{"compound": "trigonal CsMnFeO₆", "space_group": "No. 149", "method": "GGA-PBEsol", "average volume per atom [Å³/atom]": 15.0}
{"compound": "trigonal NbVI₆", "space_group": "No. 162", "system": "uniaxial [11-20] strain of +1.5%", "method": "LDA", "theoretical band gap E_g [eV]": 0.00}
{"compound": "monoclinic AlBr₂I", "space_group": "No. 12", "method": "rev-vdW-DF2", "theoretical smallest valence-to-conduction band gap at the same k-point [eV]": 2.868}
{"compound": "A15 Mo₃Ge", "method": "r²SCAN", "theoretical band gap E_g [eV]": 0.00, "measured": "band gap 0 eV (A15, a metal, no gap)"}
{"compound": "tetragonal Zr₄TaN₄", "space_group": "No. 87", "method": "vdW-DF-cx", "average DOS within approximately ±0.2 eV of the Fermi level [states/eV per atom]": 0.320}
{"compound": "monoclinic FePtSe₄", "space_group": "No. 14", "method": "r²SCAN", "remark": "doubtful", "average DOS within approximately ±0.4 eV of the Fermi level [states/eV per atom]": 0.686, "Voigt–Reuss–Hill shear modulus [GPa]": 57.52, "isotropic Young's modulus in the Voigt–Reuss–Hill (VRH) scheme [GPa]": 149.2, "Voigt-Reuss-Hill Poisson ratio ν_VRH": 0.297, "polycrystalline longitudinal sound velocity [km/s]": 4.745, "transverse acoustic velocity v_T in polycrystalline form [km/s]": 2.551}
{"compound": "tetragonal AgPbSeF", "space_group": "No. 129", "method": "GGA-PBEsol", "length of lattice vector a [Å]": 4.083, "c-axis lattice parameter [Å]": 9.358, "mass density [g/cm^3]": 8.791, "mean NN distance [Å]": 2.640}
{"compound": "GeSb2Te4", "space_group": "I-4m2", "method": "MACE-MPA-0 (machine-learned potential)", "E_f [eV/atom]": -0.05, "measured": "GeSb2Te4 (phase not stated): formation enthalpy -92 kJ/mol"}
{"compound": "rhombohedral AlBi₂Se₄", "space_group": "No. 166", "system": "keeping the InBi₂Se₄ lattice", "method": "rVV10", "average DOS within approximately ±0.2 eV of the Fermi level [states/eV per atom]": 0.524, "Voigt–Reuss–Hill shear modulus [GPa]": 13.19, "isotropic Young's modulus in the Voigt–Reuss–Hill (VRH) scheme [GPa]": 33.64, "C11 [GPa]": 52.23, "C12 [GPa]": 21.51, "C13 [GPa]": 15.24}
{"compound": "cubic Mo₂CoGe", "space_group": "No. 216", "system": "keeping the Fe₂CoGe lattice", "method": "WC", "theoretical band gap E_g [eV]": 0.00}
{"compound": "rhombohedral ordered LuTe₀.₅S₀.₅", "space_group": "No. 160", "method": "r²SCAN", "theoretical band gap E_g [eV]": 0.00}
{"compound": "cubic ScMn₂", "space_group": "No. 227", "method": "PBEsol+DMFT", "maximum PM-phase persistent d-shell moment [μB]": 0.651, "maximum short-time (τ = 0) d-shell moment [μB]": 2.163, "quasiparticle mass renormalization": 1.709}
{"compound": "trigonal Fe₃Mn₂Ni₅", "space_group": "No. 156", "method": "MACE-MPA-0 (machine-learned potential)", "remark": "without LO-TO splitting", "maximum zone-center phonon frequency (no LO-TO splitting) [1/cm]": 271}
{"compound": "LaAgF4", "space_group": "P4/mmm", "method": "GGA-PBEsol", "lowest zone-center optical phonon frequency (negative if imaginary) [1/cm]": 73.97, "average high-frequency dielectric constant": 2.812, "directionally averaged long-wavelength refractive index": 1.677, "signed birefringence (n_ε − n_ω)": -0.018}
{"compound": "Pb3HgTe4", "space_group": "P1", "method": "PET-OMAD-S (machine-learned potential)", "average volume per atom [Å³/atom]": 32.7}
{"compound": "tetragonal LaVMnP₂", "space_group": "No. 119", "method": "GGA-PBEsol", "average DOS within approximately ±0.2 eV of the Fermi level [states/eV per atom]": 0.813, "spin polarization around the Fermi energy [%]": 25.06, "largest on-site spin moment [μB]": 1.789, "magnetocrystalline anisotropy energy E_MCA (positive favors an easy axis) [meV atom⁻¹]": 0.040, "E_MCA/V (easy axis positive) [MJ/m³]": 0.385, "orbital part of the moment on the most strongly magnetic element [μB]": 0.024}
{"compound": "cubic Sr₃CaO", "space_group": "No. 221", "method": "r²SCAN", "mass density [g/cm^3]": 3.138, "mean NN distance [Å]": 2.992, "length of lattice vector a [Å]": 5.526, "mean distance d_avg of the 12 nearest atoms from the Ca site [Å]": 3.908}
{"compound": "monoclinic C₂H₁₂F₆N₆Ti", "space_group": "No. 12", "system": "4 GPa", "method": "rVV10", "theoretical band gap E_g [eV]": 2.08}
{"compound": "tetragonal La₄BiS₇", "space_group": "No. 115", "system": "3 GPa", "method": "LDA", "average DOS within approximately ±0.4 eV of the Fermi level [states/eV per atom]": 0.212}
{"compound": "cubic Cs₂InBiBr₆", "space_group": "No. 225", "system": "(001)-plane biaxial strain: -2%", "method": "r²SCAN", "harmonic average of the effective mass of holes over crystal directions [m₀]": 0.051, "strain energy E_s [meV atom⁻¹]": 5.248, "avg. in-plane stress (+ = tension) [GPa]": -1.028}
{"compound": "tetragonal V₂MoNi", "space_group": "No. 123", "method": "GGA-PBEsol", "average volume per atom [Å³/atom]": 12.9}
{"compound": "1T-silicon ditelluride", "space_group": "No. 164", "system": "uniaxial [1-100] strain of -2.4%", "method": "MN15-L", "theoretical band gap E_g [eV]": 0.00}
{"compound": "chalcopyrite silver indium selenide", "system": "+2.4% [001] uniaxial strain, lateral dimensions fixed", "method": "B1WC", "theoretical band gap E_g [eV]": 0.85, "measured": "unstrained AgInSe2 (chalcopyrite, I-42d): band gap 1.24 eV"}
{"compound": "CrVO4-type aluminum phosphate", "method": "HSE", "average volume per atom [Å³/atom]": 9.7, "measured": "AlPO4 (P3121): volume 12.89 Å³/atom (diffraction)"}
{"compound": "orthorhombic Ca₄AgSnN₂", "space_group": "No. 38", "method": "r²SCAN", "longest Ca–neighbour distance in the first coordination sphere [Å]": 2.520}
{"compound": "CrPt6Bi", "space_group": "P4/mmm", "method": "MACE-MPA-0 (machine-learned potential)", "C44 [GPa]": 31.50, "Voigt-Reuss-Hill Poisson ratio ν_VRH": 0.406, "polycrystalline longitudinal sound velocity [km/s]": 3.667, "transverse acoustic velocity v_T in polycrystalline form [km/s]": 1.461, "Debye temperature from elastic constants [K]": 193.2}
{"compound": "rhombohedral SbGaN₂", "space_group": "No. 166", "method": "SevenNet-0 (machine-learned potential)", "E_f [eV/atom]": 0.59}
{"compound": "hexagonal GdZn₅", "space_group": "No. 191", "method": "BEEF-vdW", "average DOS within approximately ±0.2 eV of the Fermi level [states/eV per atom]": 0.421, "spin polarization around the Fermi energy [%]": -12.90, "largest on-site spin moment [μB]": 6.763}
{"compound": "orthorhombic ordered Sn₀.₅Ge₀.₅AlP₂", "space_group": "No. 38", "system": "Amm2 ordered phase, 100% dissimilar pairs", "method": "HSE", "average DOS within approximately ±0.4 eV of the Fermi level [states/eV per atom]": 0.144}
{"compound": "rhombohedral ordered BiSbS₀.₅Te₂.₅", "space_group": "No. 160", "method": "PET-OMat-S+D3(BJ) (machine-learned potential)", "E_f [eV/atom]": -0.20}
{"compound": "orthorhombic ordered Ga₀.₅Al₀.₅BAs₂", "space_group": "No. 46", "method": "PET-OMat-S (machine-learned potential)", "average volume per atom [Å³/atom]": 18.7}
{"compound": "orthorhombic Hf₇SiC₂N₂", "space_group": "No. 25", "method": "r²SCAN", "average DOS within approximately ±0.4 eV of the Fermi level [states/eV per atom]": 0.442}